DFT results

formula, space group, case, method, remark, result, experiment
Pt3NiTi2Si2, Pm, -, SevenNet-l3i5 (machine-learned potential), -, Hill shear modulus 32.53 GPa; E_VRH 90.72 GPa, -
ScGa₂N₃, P3m1, -, DFT (LDA), -, Hill shear modulus 62.90 GPa; E_VRH 168.9 GPa; second-order elastic constant C11 308.1 GPa; second-order elastic constant C12 122.1 GPa; second-order elastic constant C13 101.3 GPa, -
CuZnO₂, P-4m2, -, SevenNet-l3i5 (machine-learned potential), -, Hill shear modulus 18.44 GPa; E_VRH 52.75 GPa; second-order elastic constant C11 161.8 GPa; second-order elastic constant C12 100.5 GPa; second-order elastic constant C13 121.5 GPa; second-order elastic constant C33 130.9 GPa, -
BaSrZr₂O₆, Pmm2, -, DFT-PBEsol, -, "Hill shear modulus 81.00 GPa; E_VRH 206.8 GPa; Voigt-Reuss-Hill Poisson ratio ν_VRH 0.277; speed of sound (longitudinal, polycrystalline) 6.716 km s⁻¹; speed of sound (shear waves, polycrystal) 3.732 km s⁻¹", -
AgBiPI, R3m, -, PBE+D3(BJ), doubtful, Hill shear modulus 10.79 GPa; E_VRH 30.27 GPa; second-order elastic constant C11 78.86 GPa; second-order elastic constant C12 41.15 GPa; second-order elastic constant C13 42.43 GPa; second-order elastic constant C33 61.54 GPa, -
ScCu2InO4, P-3m1, -, r2SCAN+D3(BJ), -, Hill shear modulus 43.76 GPa; E_VRH 119.5 GPa; second-order elastic constant C11 209.8 GPa; second-order elastic constant C12 78.82 GPa; second-order elastic constant C13 111.3 GPa, -
Ca₃PbSe, Pm-3m, at p = 1 GPa, RPBE+D3, "doubtful: differences from other cells or methods may come from unequal k-meshes, smearings or other settings", Hill shear modulus 23.65 GPa; E_VRH 58.12 GPa; second-order elastic constant C11 91.29 GPa; second-order elastic constant C12 7.93 GPa; second-order elastic constant C44 15.88 GPa; Voigt-Reuss-Hill Poisson ratio ν_VRH 0.229, -
BC8 C, -, -, MACE-MPA-0 (machine-learned potential), -, "Hill shear modulus 523.4 GPa; E_VRH 1082 GPa; relative energy E_rel (reference: P63/mmc structure) 692.4 meV/atom; Voigt-Reuss-Hill Poisson ratio ν_VRH 0.034; calculated Vickers hardness (empirical relation) 79.03 GPa; speed of sound (longitudinal, polycrystalline) 17.28 km s⁻¹", "C (diamond, Fd-3m): shear modulus 534.3 GPa (Brillouin scattering), Young's modulus 1141 GPa, Poisson's ratio 0.07 (298 K), Knoop hardness 7000 kgf/mm² (natural), longitudinal speed of sound 18.2 km/s (298 K)"
Zn₃As₂O₈, C2/c, -, MACE-MPA-0 (machine-learned potential), -, "Hill shear modulus 18.83 GPa; E_VRH 47.86 GPa; Voigt-Reuss-Hill Poisson ratio ν_VRH 0.271; speed of sound (longitudinal, polycrystalline) 3.870 km s⁻¹; speed of sound (shear waves, polycrystal) 2.168 km s⁻¹; θD from the mean sound velocity 290.6 K", -
CdCo₃O₄, P-4m2, -, PET-OMat-S (machine-learned potential), not the ground state, Hill shear modulus 25.99 GPa; E_VRH 72.56 GPa; second-order elastic constant C11 174.6 GPa; second-order elastic constant C12 77.12 GPa; second-order elastic constant C13 107.9 GPa; second-order elastic constant C33 120.8 GPa, -
cubic CsCdCl₃, -, -, DFT-PBEsol, -, "Hill shear modulus 16.14 GPa; E_VRH 42.06 GPa; Voigt-Reuss-Hill Poisson ratio ν_VRH 0.303; speed of sound (longitudinal, polycrystalline) 3.721 km s⁻¹; speed of sound (shear waves, polycrystal) 1.978 km s⁻¹", -
InGaAlSb₃, Pmm2, -, PET-OMat-S (machine-learned potential), -, "Hill shear modulus 22.94 GPa; E_VRH 58.22 GPa; Voigt-Reuss-Hill Poisson ratio ν_VRH 0.269; calculated Vickers hardness (empirical relation) 3.465 GPa; speed of sound (longitudinal, polycrystalline) 3.824 km s⁻¹; speed of sound (shear waves, polycrystal) 2.150 km s⁻¹", -
Au₃Al, Pm-3m, -, EAM (force field), -, Hill shear modulus 26.21 GPa; E_VRH 73.85 GPa; second-order elastic constant C11 156.4 GPa; second-order elastic constant C12 124.8 GPa; second-order elastic constant C44 36.76 GPa; Voigt-Reuss-Hill Poisson ratio ν_VRH 0.409, -
NiMn₂SnO₆, R3, -, MACE-MPA-0 (machine-learned potential), not the ground state, Hill shear modulus 70.03 GPa; E_VRH 185.3 GPa; second-order elastic constant C11 288.3 GPa; second-order elastic constant C12 153.4 GPa; second-order elastic constant C13 116.9 GPa; second-order elastic constant C33 239.1 GPa, -
BaSrNb₂O₆, P4/mmm, -, SevenNet-0 (machine-learned potential), -, "Hill shear modulus 70.17 GPa; E_VRH 185.0 GPa; Voigt-Reuss-Hill Poisson ratio ν_VRH 0.318; speed of sound (longitudinal, polycrystalline) 6.618 km s⁻¹; speed of sound (shear waves, polycrystal) 3.417 km s⁻¹; θD from the mean sound velocity 472.6 K", -
LaAlTe₃, P3m1, -, MACE-MPA-0+D3(BJ) (machine-learned potential), -, Hill shear modulus 10.56 GPa; E_VRH 27.11 GPa; second-order elastic constant C11 40.94 GPa; second-order elastic constant C12 17.42 GPa; second-order elastic constant C13 11.98 GPa; second-order elastic constant C33 28.19 GPa, -
beta-GaN, -, at p = 4 GPa, DFT-PBE, -, Hill shear modulus 103.5 GPa; E_VRH 262.4 GPa; second-order elastic constant C11 268.1 GPa; second-order elastic constant C12 148.5 GPa; second-order elastic constant C44 149.4 GPa, "GaN (F-43m): Young's modulus 293 GPa (film, Berkovich nanoindentation), C12 149 GPa (film, 515 nm, 295 K, surface Brillouin scattering), C44 157.7 GPa (film, 515 nm, 295 K, surface Brillouin scattering); GaN (F-43m) at ambient pressure: C11 285 GPa (4.7 K, picosecond acoustics); GaN (hexagonal, P63mc) at ambient pressure: shear modulus 121 GPa (Voigt average of measured single-crystal stiffnesses)"
PtNiAl₃, P3m1, -, PET-OMat-S (machine-learned potential), -, Hill shear modulus 76.20 GPa; E_VRH 193.4 GPa; second-order elastic constant C11 228.3 GPa; second-order elastic constant C12 97.01 GPa; second-order elastic constant C13 80.74 GPa; second-order elastic constant C33 287.9 GPa, -
In2Al2PSb3, Pmm2, -, DFT-PBEsol, -, "Hill shear modulus 26.55 GPa; E_VRH 68.29 GPa; Voigt-Reuss-Hill Poisson ratio ν_VRH 0.286; calculated Vickers hardness (empirical relation) 4.009 GPa; speed of sound (longitudinal, polycrystalline) 4.289 km s⁻¹", -
AgMgBO₃, P6₃/mmc, -, DFT-PBEsol, -, Hill shear modulus 28.59 GPa; E_VRH 79.81 GPa; Voigt-Reuss-Hill Poisson ratio ν_VRH 0.396, -
Ta₂HfN₃, P-6, -, MACE-MPA-0 (machine-learned potential), -, Hill shear modulus 93.19 GPa; E_VRH 249.7 GPa; second-order elastic constant C11 375.2 GPa; second-order elastic constant C12 236.4 GPa; second-order elastic constant C13 161.9 GPa; second-order elastic constant C33 467.1 GPa, -
Fe2CoNi2, R-3m, -, EAM (force field), -, Hill shear modulus 54.40 GPa; E_VRH 145.9 GPa; second-order elastic constant C11 271.1 GPa; second-order elastic constant C12 110.0 GPa; second-order elastic constant C13 78.48 GPa; second-order elastic constant C33 298.3 GPa, -
ordered Hf₀.₅Ti₀.₅Se₂, P2₁/m, -, DFT-PBEsol, -, "Hill shear modulus 31.56 GPa; E_VRH 82.50 GPa; Voigt-Reuss-Hill Poisson ratio ν_VRH 0.307; speed of sound (longitudinal, polycrystalline) 3.988 km s⁻¹; speed of sound (shear waves, polycrystal) 2.104 km s⁻¹", -
Mg₂TiSiO₆, Cm, -, SevenNet-l3i5 (machine-learned potential), -, "Hill shear modulus 50.50 GPa; E_VRH 127.8 GPa; Voigt-Reuss-Hill Poisson ratio ν_VRH 0.265; speed of sound (longitudinal, polycrystalline) 6.977 km s⁻¹; speed of sound (shear waves, polycrystal) 3.943 km s⁻¹; θD from the mean sound velocity 582.3 K", -